SrMgF4 (P21): calculated and measured properties

Volume
- calculated, rVV10: 13.51 Å³/atom
- calculated, RPBE: 14.94 Å³/atom
- calculated, DFT-HSE06: 13.44 Å³/atom
- calculated, DFT-PBEsol: 13.2 Å³/atom
- calculated, AM05: 13.51 Å³/atom
- calculated, PBE0: 13.41 Å³/atom
- calculated, revPBE+D3: 13.76 Å³/atom
- calculated, BLYP: 14.19 Å³/atom
- calculated, DFT-r2SCAN: 13.21 Å³/atom
- calculated, DFT (LDA): 12.46 Å³/atom
- calculated, revTPSS: 13.46 Å³/atom
- calculated, B3LYP: 13.69 Å³/atom
- calculated, DFT-PBE: 13.87 Å³/atom
- calculated, r²SCAN+rVV10: 13.01 Å³/atom
- expt.: 13.31 Å³/atom (298 K, diffraction)
- expt.: 13.20 Å³/atom (150 K, diffraction)